DFT results

ordered Hf0.5Ti0.5O2 in I41md, no. 109 / MACE-MPA-0+D3(BJ) (machine-learned potential) / E_f: -3.47 eV atom⁻¹; vs experiment: HfTiO4 (orthorhombic alpha-PbO2 type, disordered, Pbcn): formation enthalpy = -2034 kJ/mol, or -3.513 eV/atom (powder, 298 K, oxide-melt solution calorimetry with tabulated oxide enthalpies)